Simulation summary

Formula & Symmetry & System & Theory & Result & measured \\
\hline
SbAl2PAs2 & Cm & - & PET-OMat-S (machine-learned potential) & atomic volume 25.9 Å^3/atom & - \\
Bi2O2Se & I4/mmm & - & MS2 & atomic volume 18.3 Å^3/atom & volume 18.49 Å³/atom (diffraction) \\
KLaZr2O6 & Pmm2 & at 2 GPa & DFT-r2SCAN & theoretical band gap 3.80 eV & - \\
MgO$_{3}$Zn$_{2}$ & Imm2, no. 44 & -2.4% [001] uniaxial strain & SevenNet-0 (machine-learned potential) & energy relative to the unstrained structure 1.157 meV atom⁻¹; uniaxial normal stress (compression negative) -1.191 GPa & - \\
Zn2GeSiN4 & Pc & -0.5% biaxial strain in the (100) plane & DFT-PBE & lattice parameter a 5.171 Å; length of lattice vector b 6.372 Å; lattice parameter c 5.361 Å; ρ 5.407 g/cm^3; mean NN distance 1.856 Å; minimum first-shell coordination distance d$_{min}$ of Zn 2.028 Å & - \\
AsC$_{2}$ClCo$_{4}$ & P-6m2, no. 187 & - & DFT-PBEsol & atomic volume 10.6 Å^3/atom & - \\
α-B & - & +1.5% [1-100] uniaxial strain & CHGNet 0.3.0 (machine-learned potential) & softest optical mode frequency at q = 0 (negative if unstable) 250.7 cm⁻¹ & - \\
L12 MnNi$_{3}$ & Pm-3m, no. 221 & - & PET-OMat-S (machine-learned potential) & atomic volume 11.2 Å^3/atom & volume 11.60 Å³/atom (diffraction) \\